At the DFT (r2SCAN) level, monoclinic MnSe2O5 in C2/c shows a magnetic moment of 0.0 μ_B/atom.

According to revPBE, orthorhombic NaAuO in Cmme has a formation enthalpy of -0.7 eV atom⁻¹.

According to PET-OMAD-S (machine-learned potential), hexagonal cupric selenide (CuSe) in P6_3mc (remark: without LO-TO splitting) has a highest optical phonon frequency at Γ of 226 1/cm. Experimentally, CuSe (hexagonal CuSe, P63/mmc) has a highest zone-centre phonon of 262 cm⁻¹ (powder, micro-Raman spectroscopy).

According to GFN1-xTB (tight binding), tetragonal ordered Ga0.5Al0.5P in P-4m2 (-2.4% biaxial strain in the (100) plane) has an average volume per atom of 21 A^3/atom.